Simulation summary

Calculations on Gd2O3 (space group Ia-3) with vdW-DF2 yield a volume of 17 Å³/atom. When it is measured, the volume is 15.70 Å³/atom (diffraction). With PET-MAD (a learned potential that was trained on r²SCAN), at its own relaxed structure and not DFT's, we obtain for MnP-type iridium monosilicide (space group #62) a formation energy of -0.7 eV/atom. As measured, IrSi (Pnma) has a formation enthalpy of -128 kJ/mol (298 K).